Calculated properties

With r2SCAN, we obtain for Fe3 Mn1 Ti2 (space group P6₃/mmc) a highest magnetic moment on any atom of 2.87 μ_B, a saturation magnetisation μ_0M_s of 1.00 T and an abs(P(EF)) of 32 %.

In experiments on Cu4 In1 Mn1 (P63mc), the ordered moment is 4.5 μB (for Mn, at 22 K, by neutron diffraction). With r2SCAN, we obtain for Cu4 In1 Mn1 (space group P6₃mc) a highest magnetic moment on any atom of 4.20 μ_B, a saturation magnetisation μ_0M_s of 0.60 T, an abs(P(EF)) of 33 % and a min(E_non-FM) − EFM of 50 meV per magnetic atom.

Calculations on Fe7 Mn6 (space group R3̄m) with r2SCAN yield a highest magnetic moment on any atom of 3.80 μ_B, a saturation magnetisation μ_0M_s of 0.00 T and an abs(P(EF)) of 0.00 %.

Calculations on Ca1 Fe4 O7 Ra1 (space group Cc) with r²SCAN+U yield a highest magnetic moment on any atom of 3.68 μ_B, a saturation magnetisation μ_0M_s of 0.00 T and a min(E_non-FM) − EFM of -128 meV per magnetic atom.